Within DFT-r2SCAN, the (10-11) surface of Hf2GaC [P63/mmc] is found to have a surface energy of 2.2 J/m2.
Within DFT-r2SCAN, monoclinic Ge2In2O7 (spin-unpolarized) is found to have a density of 5.65 g/cm³ and a cohesive energy of 4.75 eV/atom.
ZnNiSi2O6 [C2/c] was studied in DFT-r2SCAN, where its net moment equals 0.0 μB/atom.
Fe2Ga2O9Sb2 [Pbam, No. 55] was studied in r²SCAN+U, where its bulk modulus equals 99 GPa.
CaNb2O4 [Pbcm, No. 57] was studied in DFT-HSE06, where its volume equals 12 Å³/atom. As measured, it has a volume of 12.55 Å³/atom (diffraction).
Within DFT-r2SCAN, TaRu3 [Pm-3m] is found to have an energy of formation of -0.2 eV/atom.
Within an optimally tuned hybrid with spin-orbit coupling, 4H-SZn is found to have a computed band gap of 4.0 eV. Experimentally, it has a band gap of 3.85 eV (4H).
SiSeS [P21/c] was studied in HSE06+D3, where its computed least direct gap equals 3.56 eV, its density equals 3.23 g/cm³ and its energy above competing phases equals 7 meV/atom. Experiment gives SiSeS (phase not stated) a density of 2.63 g/cm³ (orthorhombic, shock-synthesised).
Within r²SCAN+rVV10, the (111) surface of TbBi [Pm-3m] is found to have a work function of 3.9 eV.
Within Boltzmann equation in PET-MAD, on a structure that the potential relaxed and DFT didn't, CdTe [F-43m, No. 216] (temperature: 300) is found to have a share of the lattice thermal conductivity that is tunnelling between modes at 300 K by the Boltzmann equation in a learned potential of 2.10 %, a share of the heat-carrying phonons' scattering that is by four-phonon collisions at 300 K by the Boltzmann equation in a learned potential of 37.2 %, a free path beyond which half of the heat is carried at 300 K by the Boltzmann equation in a learned potential of 176.1 nm, a lattice thermal conductivity along a at 300 K by the Boltzmann equation in a learned potential of 5.59 W/(m K), a lattice thermal conductivity along b at 300 K by the Boltzmann equation in a learned potential of 5.59 W/(m K) and a lattice thermal conductivity along c at 300 K by the Boltzmann equation in a learned potential of 5.59 W/(m K). When it is measured, the thermal conductivity is 7.5 W/(m K) (300 K) and the thermal conductivity is 0.06 W/(cm K), or 6 W/(m K) (zincblende).
CaFe3Ti4O12 [Im-3] (double counting: fixed, bands: pbesol, kelvin: 600, wavelength: 633) was studied in PBEsol+DMFT at 600 K with no U on the anions and a fixed double counting, where its paramagnet's gap in DMFT's optics equals 1.5 eV, its reflectance at 633 nm by DMFT equals 26 %, its absorption coefficient at 633 nm by DMFT equals 8.0 per μm, its photon energy at which an insulator's absorption reaches 5 per μm by DMFT equals 1.8 eV and its solar absorptance of an insulator's 200 nm film by DMFT equals 47 %.
Within HSE06, on the structure from r²SCAN+U, FeO5SbSr [Pbam, No. 55] is found to have an electronic permittivity of 3.84.